Simulation summary

LiF, pressure: 10 GPa
functional: PBE
calculated smallest direct gap: 9.898 eV
experiment: LiF (NaCl structure, Fm-3m) at ambient pressure: band gap 13.6 eV

SrGaSnH (P3m1, No. 156), (0001) plane strained biaxially by -0.8%
functional: PBE+D3(BJ)
calculated smallest direct gap: 0.653 eV

KS₃Br (R3m, No. 160)
functional: PBEsol+D3(BJ)
calculated smallest direct gap: 1.370 eV

MgGeN₂ (R-3m, No. 166)
functional: r2SCAN
calculated smallest direct gap: 3.448 eV
experiment: MgGeN2 (Pna21): band gap 4.28 eV (film, optical transmittance)